Computed values

Formula  Space group  System  Functional  Remark  Result  measured
AgBC4N4  P-43m, #215  substitutional chromium on the silver site (CrAg), 1 in every 4 substituted  r²SCAN  -  calculated largest energy gap near the Fermi level 2.028 eV; calculated energy of the lowest unoccupied state relative to the highest occupied state 2.028 eV  -
ordered CdSe0.875Te0.125  Pm, #6  substitutional arsenic on the selenium site (AsSe) (site 4 of 5), 1 in every 14 substituted  HLE16  -  calculated largest energy gap near the Fermi level 1.389 eV; calculated energy of the lowest unoccupied state relative to the highest occupied state 0.000 eV  -
ordered CdS0.25Se0.75  Pmm2, #25  -  GGA-PBEsol  -  calculated largest energy gap near the Fermi level 0.560 eV; calculated energy of the lowest unoccupied state relative to the highest occupied state 0.560 eV  -
CaTlI3  -  two-dimensional crystal  HSE  -  calculated largest energy gap near the Fermi level 4.148 eV; calculated energy of the lowest unoccupied state relative to the highest occupied state 4.148 eV  -
B20 RuGe  P213  Ti substituting for Ru, 1 in 16  HSE  -  calculated largest energy gap near the Fermi level 0.420 eV; calculated energy of the lowest unoccupied state relative to the highest occupied state 0.000 eV  undoped RuGe (B20 cubic, P213): band gap = 0.15 eV (ceramic, electrical resistivity)
In2GaBP4  Pm, #6  -  r2SCANh  -  calculated largest energy gap near the Fermi level 1.016 eV; calculated energy of the lowest unoccupied state relative to the highest occupied state 1.016 eV  -
LaBSiO5  P31  neutral O vacancy (site 3 of 5), 24-atom cell  HSE  -  calculated largest energy gap near the Fermi level 5.166 eV; calculated energy of the lowest unoccupied state relative to the highest occupied state 5.166 eV  -
fergusonite LuTaO4  C2/c, #15  substitutional yttrium on the lutetium site (YLu), 1 in every 4 substituted  TASK  -  calculated largest energy gap near the Fermi level 5.260 eV; calculated energy of the lowest unoccupied state relative to the highest occupied state 5.260 eV  -
Cd7HgS7Se  R3m, #160  neutral vacancy on the sulfur sublattice (VS) (site 3 of 7), supercell size: 48 atoms  HSE  -  calculated largest energy gap near the Fermi level 1.322 eV; calculated energy of the lowest unoccupied state relative to the highest occupied state 1.322 eV  -
LiTl4F5  I4/m, #87  -  HSE03  -  calculated largest energy gap near the Fermi level 3.457 eV; calculated energy of the lowest unoccupied state relative to the highest occupied state 3.457 eV  -
M-YTaO4  C2/c, #15  substitutional copper on the tantalum site (CuTa), Cu doping level: 25%  HSE  -  calculated largest energy gap near the Fermi level 2.770 eV; total spin moment per cell 2 Bohr magnetons; maximum local spin moment 0.821 Bohr magnetons  undoped YTaO4 (C2/c): optical gap = 5.0 eV (single crystal, absorption edge from Tauc plots of polarized transmittance)
Cs3SO4F  P-43m, #215  neutral vacancy on the oxygen sublattice (VO), supercell size: 36 atoms  DSH  -  calculated largest energy gap near the Fermi level 7.285 eV; calculated energy of the lowest unoccupied state relative to the highest occupied state 7.285 eV  -
8H-ZnS  P63mc  -  r2SCAN+D3(BJ)-ATM  -  calculated largest energy gap near the Fermi level 2.773 eV; calculated energy of the lowest unoccupied state relative to the highest occupied state 2.773 eV  band gap = 3.83 eV (8H)
CaHfGeO5  C2/c, #15  substitutional nitrogen on the oxygen site (NO) (site 1 of 3), 1 in every 20 substituted  GGA-PBEsol  doubtful  calculated largest energy gap near the Fermi level 1.877 eV  -
chalcopyrite CuGaSe2  I-42d  -  CAM-B3LYP  -  calculated largest energy gap near the Fermi level 3.869 eV; calculated energy of the lowest unoccupied state relative to the highest occupied state 3.869 eV  band gap = 1.67 eV (chalcopyrite, direct)
Mg2TiSiN4  Pmn21, #31  neutral vacancy on the silicon sublattice (VSi), supercell size: 32 atoms  HSE  -  calculated largest energy gap near the Fermi level 1.777 eV; calculated energy of the lowest unoccupied state relative to the highest occupied state 0.867 eV; total spin moment per cell 4 Bohr magnetons; maximum local spin moment 0.657 Bohr magnetons  -
PdZnF4  I-4  -  DSH  -  calculated largest energy gap near the Fermi level 7.414 eV; calculated energy of the lowest unoccupied state relative to the highest occupied state 7.414 eV  -
ordered Ga0.2Al0.8N  I4/m, #87  substitutional mercury on the gallium site (HgGa), 1 in every 4 substituted  B3LYP  doubtful: the run may have ended in a false, metastable or unconverged electronic or spin state  calculated largest energy gap near the Fermi level 3.048 eV; calculated energy of the lowest unoccupied state relative to the highest occupied state 0.000 eV; total spin moment per cell 0.250 Bohr magnetons; maximum local spin moment 0.045 Bohr magnetons  -
Mg2HgZnTe4  Pm  neutral Mg vacancy (site 1 of 2), 32-atom cell  r2SCAN-L  -  calculated largest energy gap near the Fermi level 0.955 eV; calculated energy of the lowest unoccupied state relative to the highest occupied state 0.000 eV  -
In3GaAl2As6  Cm, #8  neutral aluminum antisite on the arsenic site (AlAs) (next to 1 Al and 3 In), supercell size: 36 atoms  HISS  doubtful: the moment doesn't fit the electron count, so bands are partly filled on this k-mesh  calculated largest energy gap near the Fermi level 0.534 eV; calculated energy of the lowest unoccupied state relative to the highest occupied state 0.000 eV; total spin moment per cell 0.500 Bohr magnetons; maximum local spin moment 0.105 Bohr magnetons  -
Sr2SnO4  P42/ncm, #138  -  RS-DDH  -  calculated largest energy gap near the Fermi level 5.527 eV; calculated energy of the lowest unoccupied state relative to the highest occupied state 5.527 eV  Sr2SnO4 (Cmce): optical gap = 4.6 eV (roughly, at an unstated temperature, by optical absorption)
Ga2B3P5  Imm2, #44  -  DD-r2SCANH  -  calculated largest energy gap near the Fermi level 0.907 eV; calculated energy of the lowest unoccupied state relative to the highest occupied state 0.907 eV  -
KInO2  R-3m, #166  neutral interstitial lithium (Li_i), supercell size: 28 atoms  HSE  -  calculated largest energy gap near the Fermi level 3.545 eV; calculated energy of the lowest unoccupied state relative to the highest occupied state 0.000 eV  -
KNa2Cu3P2  R-3m, #166  neutral vacancy on the phosphorus sublattice (VP), supercell size: 32 atoms  HSE  -  calculated largest energy gap near the Fermi level 1.272 eV; calculated energy of the lowest unoccupied state relative to the highest occupied state 0.000 eV  -
Ba3Sc4O9  R-3m  Ti substituting for Sc (site 2 of 2), 1 in 12  HSEsol  -  calculated largest energy gap near the Fermi level 2.998 eV; calculated energy of the lowest unoccupied state relative to the highest occupied state 1.821 eV; total spin moment per cell 1 Bohr magnetons; maximum local spin moment 0.697 Bohr magnetons  -
ordered CdS0.8Se0.2  I-4, #82  -  GGA-PBEsol  -  calculated largest energy gap near the Fermi level 0.893 eV; calculated energy of the lowest unoccupied state relative to the highest occupied state 0.893 eV  -
BaSn2Te3  Pmc21, #26  -  DD-PBE0  -  calculated largest energy gap near the Fermi level 0.778 eV; calculated energy of the lowest unoccupied state relative to the highest occupied state 0.778 eV  -
Y3ScO6  R-3, #148  substitutional molybdenum on the yttrium site (MoY), 1 in every 12 substituted  r²SCAN  doubtful  calculated largest energy gap near the Fermi level 2.420 eV  -
ordered Mg0.5Hg0.5Se  P21/m, #11  -  DD-r2SCANH  -  calculated largest energy gap near the Fermi level 1.506 eV; calculated energy of the lowest unoccupied state relative to the highest occupied state 1.506 eV  -
Ga7P3As4  Imm2, #44  -  HSE  -  calculated largest energy gap near the Fermi level 1.820 eV; calculated energy of the lowest unoccupied state relative to the highest occupied state 1.820 eV  -
KMnCl3  P-1, #2  substitutional iron on the manganese site (FeMn), 1 in every 6 substituted  GGA-PBEsol  -  calculated largest energy gap near the Fermi level 1.447 eV; calculated energy of the lowest unoccupied state relative to the highest occupied state 0.102 eV  -
Na3PuO4  Fmmm  Ce substituting for Pu, 1 in 4  HSE  doubtful  calculated largest energy gap near the Fermi level 1.134 eV  -